Simulation summary

## ScB3N4 (space group Imm2)
r2SCAN+D3(BJ) results
cell volume per atom: 10.5 Å³/atom

## SrMgO4 (space group C2), +1% biaxial strain in the (100) plane
MACE-MPA-0 (machine-learned potential) results
cell volume per atom: 12.8 Å³/atom

## YTlSeTe (space group P-6m2)
BEEF-vdW results
cell volume per atom: 33.1 Å³/atom

## Li2MnCl4 (space group I-42m), +2.4% biaxial strain in the (001) plane, other dimensions held
DFT-PBEsol results
net spin moment: 0.71 μB/atom

## FeIr3 (space group Pm-3m), +0.75% uniaxial strain along [110]
DFT-PBEsol results
net spin moment: 0.00 μB/atom

## YFeC2 (space group Cc)
PET-OMat-S (machine-learned potential) results
cell volume per atom: 12.2 Å³/atom

## Co2NiAl2 (space group R3m)
DFT-r2SCAN results
bulk elastic modulus: 155 GPa

## C20H16Br2 (space group P-1)
r2SCAN+D3(BJ) results
electron effective mass: 1.53 mₑ

## YTi2N3 (space group I4/mmm), -1% biaxial strain in the (001) plane
DFT-r2SCAN results
remark: doubtful: the average over energy may be far from the value at the Fermi level itself, and can even change the other way
density of states within about 0.2 eV of the Fermi energy: 0.390 states/eV per atom

## Ti2CrCN2 (space group Fmm2), 12 GPa
DFT-HSE06 results
cell volume per atom: 9.0 Å³/atom

## NbPt (space group Pm-3m)
DFT (LDA) results
density of states within about 0.2 eV of the Fermi energy: 1.511 states/eV per atom
average Fermi velocity: 4.486 10⁵ m/s

## Al2GeSe (space group I-42d), (001) in-plane biaxial strain of -1.6%
DFT (LDA) results
electron effective mass: 0.33 mₑ

## NiPtBi3 (space group P21/m), +1.5% [001] uniaxial strain
SG4 results
density of states within about 0.2 eV of the Fermi energy: 0.496 states/eV per atom

## NbCo2Cu (space group I4/mmm), constrained to the MoCo2Cu lattice
HSE12s results
net spin moment: 0.85 μB/atom

## InAgTeSe (space group P2/m)
PET-MAD-S 1.6 (machine-learned potential) results
heat of formation: -0.32 eV per atom

## ordered GeS0.2Te0.8 (space group C2/m)
DFT-PBEsol results
heat of formation: -0.11 eV per atom

## Nb2Mn (space group I4/mmm)
DFT (LDA) results
cell volume per atom: 14.8 Å³/atom

## Sc2SbS (space group Pmmn)
r2SCAN+D3(BJ)-ATM results
computed VBM–CBM gap: 0.00 eV

## Sr3ZnS4 (space group P4/mmm)
evGW0@r2SCAN results
computed lowest direct bandgap: 3.003 eV

## P2S2Se (space group Immm)
DFT (LDA) results
remark: without LO-TO splitting
top zone-centre optical mode: 333 cm^-1

## WNi2Si3 (space group R3m)
PET-OMat-S (machine-learned potential) results
lowest zone-center optical phonon frequency (negative if imaginary): 100.3 cm^-1

## C17H13F3O5S (space group P-1), 0.5 GPa
rVV10 results
cell volume per atom: 9.7 Å³/atom
experimental value: C17H13F3O5S (P-1) at ambient pressure: volume 10.85 Å³/atom (273 K, diffraction)

## Co6NiTa2V2 (space group P3m1), (0001) in-plane biaxial strain of -3%
HSEsol results
computed VBM–CBM gap: 0.00 eV

## RuGaCl6 (space group R-3), (0001) in-plane biaxial strain of -1.5%
DFT-HSE06 results
ε_⊥ (normal to the (0001) plane): 0.994 %

## Ti2Co5NiAl4 (space group I4/mmm), +1% [001] uniaxial strain
SevenNet-0 (machine-learned potential) results
elastic strain energy: 0.413 meV/atom
uniaxial normal stress (compression negative): 1.048 GPa

## cubic CsPbCl3 (space group Pm-3m)
MACE-MPA-0 (machine-learned potential) results
cell volume per atom: 38.1 Å³/atom
experimental value: volume 35.22 Å³/atom (diffraction)

## La3CoAlS7 (space group P63), ferromagnetic configuration
DFT-r2SCAN results
lattice parameter a: 10.12 Å
c lattice constant: 6.161 Å
calculated density: 4.419 g/cm^3
average nearest-neighbor distance ⟨d_NN⟩: 2.464 Å

## Nb2W5 (space group R-3m)
DFT-PBEsol results
cell volume per atom: 16.1 Å³/atom

## Hf2Ni2AlAs (space group I-42d), +2% uniaxial strain along [001]
GW (G₀W₀@HSE06) results
computed VBM–CBM gap: 1.04 eV

## Sr2MoO5 (space group I4mm)
DFT-PBEsol results
electron effective mass: 3.38 mₑ

## Si6C5Sn (space group P3m1), 1 GPa
r2SCAN+rVV10 results
volume change: -1.221 %

## Pt2Ni (space group Cmcm), constrained to the Ir2Ni lattice
MACE-MPA-0 (machine-learned potential) results
Voigt–Reuss–Hill shear modulus: 95.04 GPa
modulus of elasticity (Hill average): 259.2 GPa
VRH Poisson's ratio: 0.364
isotropic aggregate V_P: 4.905 km/s
polycrystalline shear wave velocity: 2.268 km/s
θ_D^el: 319.9 K